DFT results

Calculations on Tl<sub>2</sub>IBr (R-3m, rhombohedral) with r2SCAN+rVV10 yield a volume per atom of 38.8 Å³/atom. With r2SCAN+rVV10, we obtain for GaLiSiTe<sub>4</sub> (I-4, tetragonal) a volume per atom of 30.1 Å³/atom. Calculations on CaNa<sub>2</sub>TeI<sub>2</sub> (I4/mmm, tetragonal) with r2SCAN+rVV10 yield a volume per atom of 32.3 Å³/atom. Calculations on IrAsTe (P2<sub>1</sub>3, cubic) with r2SCAN yield a volume per atom of 19.9 Å³/atom. With optB86b-vdW, we obtain for SnInCl<sub>3</sub> (R-3, rhombohedral) a volume per atom of 30.4 Å³/atom. With r2SCAN+rVV10, we obtain for HfNaRbO<sub>3</sub> (Cmcm, orthorhombic) a volume per atom of 16.3 Å³/atom. With r2SCAN+rVV10, we obtain for Bi3O2SCl3 (Pm) a volume per atom of 21.4 Å³/atom. Calculations on CsGeH<sub>3</sub> (Cm, monoclinic) with r2SCAN yield a volume per atom of 23.7 Å³/atom. With r2SCAN+rVV10, we obtain for HgGa3 (R-3m) a volume per atom of 19.3 Å³/atom. With r2SCAN, we obtain for Cu<sub>2</sub>SrSiAs (I4mm, tetragonal) a volume per atom of 17.9 Å³/atom. With r2SCAN, we obtain for TmRh4B4 (P4_2/nmc, no. 137) a volume per atom of 11.5 Å³/atom. Calculations on Ba3HfS5 (P4/mmm) with r2SCAN+rVV10 yield a volume per atom of 29.1 Å³/atom. Calculations on Mo<sub>6</sub>HgS<sub>8</sub> Chevrel phase with r2SCAN yield a volume per atom of 18.7 Å³/atom. Calculations on GaBaGe (P-6m2, hexagonal) with r2SCAN yield a volume per atom of 27.7 Å³/atom. Calculations on NaCl-type praseodymium phosphide with r2SCAN+rVV10 yield a volume per atom of 26.3 Å³/atom. Experiment gives it a volume of 25.41 Å³/atom (diffraction). With r2SCAN, we obtain for IrAgS<sub>2</sub> (R3m, rhombohedral) a volume per atom of 18.5 Å³/atom. With r2SCAN, we obtain for GaCsH<sub>4</sub> (F-43m, cubic) a volume per atom of 20.5 Å³/atom. With r2SCAN, we obtain for ZnGa<sub>2</sub>O<sub>4</sub> (zinc gallate) (Pbam, orthorhombic) a volume per atom of 10.8 Å³/atom. Calculations on Ba<sub>4</sub>OI<sub>3</sub>Cl<sub>3</sub> (P6<sub>3</sub>mc, hexagonal) with r2SCAN+rVV10 yield a volume per atom of 33.9 Å³/atom. Calculations on LaSr<sub>2</sub>Te<sub>3</sub> (I4/mmm, tetragonal) with r2SCAN yield a volume per atom of 36.1 Å³/atom. With r2SCAN, we obtain for GaTa<sub>5</sub>Hf<sub>2</sub> (P4/mmm, tetragonal) a volume per atom of 18.6 Å³/atom. With r2SCAN, we obtain for InRh<sub>4</sub>Ti<sub>2</sub>Li (P4/mmm, tetragonal) a volume per atom of 14.4 Å³/atom. Calculations on NiMgN (P-6m2, hexagonal) with r2SCAN+rVV10 yield a volume per atom of 13.5 Å³/atom. With PBE, we obtain for ZrSiTe (zirconium silicon telluride) (P4/nmm, tetragonal) a volume per atom of 23.3 Å³/atom. Experiment gives it a volume of 21.66 Å³/atom (295 K, diffraction). Calculations on PdBa<sub>2</sub>P<sub>3</sub> (P2<sub>1</sub>/c, monoclinic) with r2SCAN+rVV10 yield a volume per atom of 24.8 Å³/atom. With r2SCAN, we obtain for InNbZrC (P-6m2, hexagonal) a volume per atom of 16.9 Å³/atom. With r2SCAN+rVV10, we obtain for BiSrTlCl<sub>6</sub> (Imm2, orthorhombic) a volume per atom of 28.4 Å³/atom. Calculations on Mg3PbSe (P-4m2) with r2SCAN+rVV10 yield a volume per atom of 26.7 Å³/atom. Calculations on InBH<sub>4</sub> (F-43m, cubic) with r2SCAN+rVV10 yield a volume per atom of 12.4 Å³/atom. With r2SCAN+rVV10, we obtain for Cd<sub>3</sub>I<sub>5</sub>Br (Pmmn, orthorhombic) a volume per atom of 35.0 Å³/atom. Calculations on AgNaKPS<sub>4</sub> (I-4, tetragonal) with r2SCAN yield a volume per atom of 23.8 Å³/atom. With r2SCAN+rVV10, we obtain for Be<sub>2</sub>LiKF<sub>6</sub> (P1, triclinic) a volume per atom of 12.2 Å³/atom.